Calculated properties

Crystal & Space group & Case & measured & Method & Remark & Result \\
\hline
GaFe$_{4}$Hf$_{3}$ & R$\bar{3}$m & - & - & DFT-PBEsol & - & ΔH$_{f}$ -0.36 eV/atom \\
AlIn$_{3}$Sb$_{4}$ & Amm2 & - & - & DFT-HSE06 & - & volumetric mass density 5.317 g/cm^3; average nearest-neighbor distance 2.753 Å \\
Sn$_{3}$Pt$_{2}$ & P2$_{1}$/m & +3% (010) biaxial strain & - & DFT-r2SCAN & - & density of states within about 0.2 eV of the Fermi energy 0.352 states/eV per atom; energy relative to the unstrained structure 12.12 meV atom⁻¹; average in-plane stress (tensile positive) 2.991 GPa \\
ZnCu$_{2}$Rh$_{2}$ & R$\bar{3}$m & - & - & r²SCAN+rVV10 & - & density of states within about 0.2 eV of the Fermi energy 0.762 states/eV per atom \\
SbAl$_{4}$BAs$_{6}$ & P3m1 & - & - & AM05 & doubtful: it includes the strain energy of another functional's geometry & ΔH$_{f}$ -0.05 eV/atom \\
Cd$_{3}$MgS$_{3}$Se & Fmm2 & - & - & WC & doubtful: it includes the strain energy of another functional's geometry & relative energy vs. Pmmm ordering -2.584 meV atom⁻¹ \\
niobium carbide & P$\bar{6}$m2 & under uniaxial strain of +1.6% in the [0001] direction, other dimensions fixed & - & HSE12 & - & density of states within about 0.2 eV of the Fermi energy 0.539 states/eV per atom \\
molybdenum trioxide & Cmcm & uniaxially strained by -2% along [100] & - & rev-vdW-DF2 & - & energy relative to the unstrained structure 6.944 meV atom⁻¹; uniaxial stress (tension positive) -8.141 GPa \\
GaAl$_{2}$InSb$_{3}$As & Pm & +1% (001) biaxial strain & - & DFT-r2SCAN & - & longest center-to-vertex distance in the Ga coordination polyhedron 2.717 Å; ε$_{⊥}$ (normal to the (001) plane) -0.616 % \\
Mg$_{6}$S$_{5}$Se & C2/m & - & - & GLLB-SC & doubtful & effective mass of electrons 0.38 mₑ \\
Y$_{2}$GeC & P6$_{3}$/mmc & - & - & SevenNet-l3i5 (machine-learned potential) & - & ΔH$_{f}$ -0.52 eV/atom \\
Nb5CoZn4 & P4/mmm & on the lattice of Hf5CoZn4 & - & DFT-PBEsol & - & net magnetization 0.16 μB per atom \\
ZnCd$_{2}$Mg$_{2}$S$_{5}$ & Imm2 & - & - & AK13 & - & effective mass of electrons 0.37 mₑ \\
C7H7IN2O & P-1 & - & - & HSE06+D3(BJ) & doubtful: it includes the strain energy of another functional's geometry & ΔH$_{f}$ -0.22 eV/atom \\
Zn$_{2}$WZr$_{5}$ & I4/mmm & -3% (110) biaxial strain & - & CHGNet 0.3.0 (machine-learned potential) & - & energy relative to the unstrained structure 6.380 meV atom⁻¹; average in-plane stress (tensile positive) -1.500 GPa \\
argutite (germanium dioxide) & - & uniaxially strained by +1% along [100] & unstrained GeO2 (P42/mnm): electronic permittivity 4.1 (in the basal plane); unstrained GeO2 (tetragonal, rutile, P42/mnm): refractive index 2.05 & DFT-PBEsol & - & lowest ω$_{opt}$(Γ) (< 0 if imaginary) 154.0 1/cm; average high-frequency dielectric constant 4.415; directionally averaged long-wavelength refractive index 2.101 \\
NbRb$_{3}$O$_{4}$ & I$\bar{4}$2m & +1.5% (100) biaxial strain & - & DFT-HSE06 & - & volume per atom 24.9 Å³ per atom \\
AgZrHf & P4/mmm & - & - & PET-MAD-S 1.6 (machine-learned potential) & - & volume per atom 20.9 Å³ per atom \\
HfNb4 & C2/m & - & - & DFT-PBEsol & without LO-TO splitting & highest phonon wavenumber at q = 0 (without LO–TO splitting) 177 1/cm \\
W4S2Te3Se3 & Pm & - & - & DFT (LDA) & - & ΔH$_{f}$ -0.44 eV/atom \\
KRbH$_{2}$S$_{2}$O$_{6}$ & P1 & uniaxially strained by +3% along [001] & - & DFT-PBEsol & - & volume per atom 14.4 Å³ per atom \\
orthorhombic AgCNS & Pnnm & +2% biaxial strain in the (001) plane & unstrained AgCNS (Pnnm): volume 20.16 Å³/atom (diffraction) & DFT-PBEsol & - & volume per atom 20.0 Å³ per atom \\
Al$_{3}$Co$_{2}$Ni & I4/mmm & - & - & DFT-r2SCAN & - & elastic stiffness constant C$_{13}$ 130.9 GPa; elastic stiffness constant C$_{33}$ 281.2 GPa; elastic stiffness constant C$_{44}$ 148.8 GPa; maximum local spin moment 0.952 Bohr magnetons; Hill-averaged Poisson ratio 0.242; longitudinal sound speed in the polycrystalline material 7.247 km s⁻¹ \\
ZrMgK$_{2}$Se$_{3}$S & C2/m & C2/m ordering, 50% unlike pairs & - & M05 & - & calculated bandgap 2.70 eV \\
In2PAs & Pm & - & - & DFT-r2SCAN & - & volume per atom 27.1 Å³ per atom \\
CoNiPtSi3 & Pmm2 & -1.2% [100] uniaxial strain & - & DFT (LDA) & - & density of states within about 0.2 eV of the Fermi energy 0.549 states/eV per atom \\
Sn$_{2}$MnO$_{2}$Cl$_{2}$ & C2/m & spin spiral, turn angle 120° & - & DFT (LDA) & - & net magnetization 0.00 μB per atom \\
chromium diboride & Cmmm & UUDD spin arrangement & - & DFT (LDA) & doubtful: it includes the strain energy of another functional's geometry & energy relative to the ferromagnetically initialized state -13.31 meV per Cr atom \\
SnRbTe$_{2}$ & I4/mcm & - & - & SevenNet-l3i5 (machine-learned potential) & - & lowest ω$_{opt}$(Γ) (< 0 if imaginary) -54.96 1/cm \\
GaVO$_{3}$ & R3c & - & - & DFT-PBEsol & - & density of states within about 0.2 eV of the Fermi energy 0.593 states/eV per atom; spin polarization P close to the Fermi level 100 %; maximum local spin moment 1.842 Bohr magnetons \\
C18H12N4 & P-1 & at 1 GPa & - & DFT (LDA) & doubtful & hole eff. mass (directional harmonic avg.) 0.689 mₑ \\
RbK4CuAs2 & R-3m & - & - & DFT-r2SCAN & - & effective mass of electrons 0.23 mₑ \\